DFT results

1. ordered Cd₀.₆Hg₀.₄Se (#8), neutral native selenium interstitial (Seᵢ), simulation box of 30 atoms: SCAN0 (remark: doubtful) calculated widest gap near the Fermi level 1.276 eV, calculated gap between filled and empty levels 1.276 eV
2. ordered Sc₀.₈₇₅Al₀.₁₂₅N (#47), neutral aluminum antisite on the scandium site (Al_{Sc}) (site 4 of 4), simulation box of 32 atoms: DFT-HSE06 calculated widest gap near the Fermi level 1.278 eV, calculated gap between filled and empty levels 1.278 eV
3. AgFNiO₄S (#2): MS-PBEl calculated widest gap near the Fermi level 2.182 eV, calculated gap between filled and empty levels 2.182 eV
4. At₆Fr₂LiY (#139), substitutional tellurium on the astatine site (Te_{At}), 1-in-18 replacement: DFT-HSE06 calculated widest gap near the Fermi level 2.071 eV, calculated gap between filled and empty levels 0.823 eV, net spin moment of the cell 1 μB, largest spin moment on one atom 0.501 μB
5. GaAl5As5Sb (Pm): DFT-HSE06 calculated widest gap near the Fermi level 1.492 eV, calculated gap between filled and empty levels 1.492 eV
6. AtBa₂FO (#12), neutral barium vacancy defect (Vac_{Ba}) (5-fold site), simulation box of 30 atoms: DD-r²SCANH calculated widest gap near the Fermi level 2.428 eV, calculated gap between filled and empty levels 1.949 eV, net spin moment of the cell 2 μB, largest spin moment on one atom 0.913 μB
7. Ca4PBr5 (C2/m), Ge substituting for P, 1 in 4: DFT-PBEsol (remark: doubtful) calculated widest gap near the Fermi level 0.955 eV
8. K₂O₄U (#139), neutral uranium vacancy defect (Vac_{U}), simulation box of 35 atoms: DFT-HSE06 (remark: doubtful) calculated widest gap near the Fermi level 2.886 eV
9. antiferroelectric NaCN (Pmmn): r²SCAN0 calculated widest gap near the Fermi level 8.025 eV, calculated gap between filled and empty levels 8.025 eV
10. AgC₂Rb (#123), substitutional cesium on the rubidium site (Cs_{Rb}), 1-in-8 replacement: DD-PBE0 calculated widest gap near the Fermi level 4.738 eV, calculated gap between filled and empty levels 4.738 eV
11. orthorhombic MgGeN2 (Pna21), Si substituting for N (site 2 of 2), 1 in 16: MS2 calculated widest gap near the Fermi level 0.888 eV, calculated gap between filled and empty levels 0.888 eV [measured: MgGeN2 (Pna21): band gap = 4.28 eV (film, optical transmittance)]
12. AlBrS (#12): HSE06+D3(BJ) calculated widest gap near the Fermi level 4.308 eV, calculated gap between filled and empty levels 4.308 eV
13. scheelite-type CaMoO₄ (#88): PBEsol+U calculated widest gap near the Fermi level 3.662 eV, calculated gap between filled and empty levels 3.662 eV [measured: band gap = 4.76 eV (single crystal, optical absorption edge)]
14. MoO₅Sr₂ (#12): DFT-HSE06 calculated widest gap near the Fermi level 3.813 eV, calculated gap between filled and empty levels 3.813 eV
15. Cr₃GaSe₈Zn₂ (#166), neutral zinc vacancy defect (Vac_{Zn}), simulation box of 28 atoms: DFT-HSE06 (remark: not the ground state; doubtful: the moment doesn't fit the electron count, so bands are partly filled on this k-mesh) calculated widest gap near the Fermi level 0.498 eV, calculated gap between filled and empty levels 0.000 eV, net spin moment of the cell 16.25 μB, largest spin moment on one atom 3.171 μB
16. 2H-CuO₂Sc: DFT-HSE06 calculated widest gap near the Fermi level 3.693 eV, calculated gap between filled and empty levels 3.693 eV [measured: CuO2Sc (3-layer polytype, R-3m): optical gap = 3.88 eV (powder, UV-vis absorption spectra)]
17. stannite Cu₂GeHgS₄ (#121), substitutional selenium on the sulfur site (Se_{S}), 1-in-16 replacement: HSE12s calculated widest gap near the Fermi level 1.399 eV, calculated gap between filled and empty levels 1.399 eV [measured: undoped Cu2GeHgS4 (high-temperature orthorhombic, Pmn21): band gap = 1.6 eV]
18. PbP2O6 (P21/c): vdW-DF calculated widest gap near the Fermi level 4.667 eV, calculated gap between filled and empty levels 4.667 eV
19. CuN₂P (#122), substitutional arsenic on the phosphorus site (As_{P}), 1-in-10 replacement: DSH calculated widest gap near the Fermi level 4.135 eV, calculated gap between filled and empty levels 4.135 eV
20. Cs2SiH6 (P-3m1), neutral Si vacancy, 54-atom cell: DFT-r2SCAN calculated widest gap near the Fermi level 2.313 eV, calculated gap between filled and empty levels 2.313 eV
21. N₃TaZr (#62): GW (G0W0@r²SCAN) calculated widest gap near the Fermi level 0.286 eV, calculated gap between filled and empty levels 0.286 eV
22. AgBr₆Fr₂Lu (#225), neutral native francium interstitial (Frᵢ), simulation box of 30 atoms: DFT-HSE06 calculated widest gap near the Fermi level 3.352 eV, calculated gap between filled and empty levels 0.000 eV
23. F₆LaNaSr (#143), substitutional oxygen on the fluorine site (O_{F}) (next to 8 F, 1 La, 1 Na and 2 Sr), dopant: O, 8.33%: DD-r²SCANH (remark: doubtful) calculated widest gap near the Fermi level 7.516 eV
24. Cl₂O₂W, substitutional sulfur on the chlorine site (S_{Cl}) in a sheet, dopant: S, 25%: DFT-PBEsol calculated widest gap near the Fermi level 1.170 eV, calculated gap between filled and empty levels 0.087 eV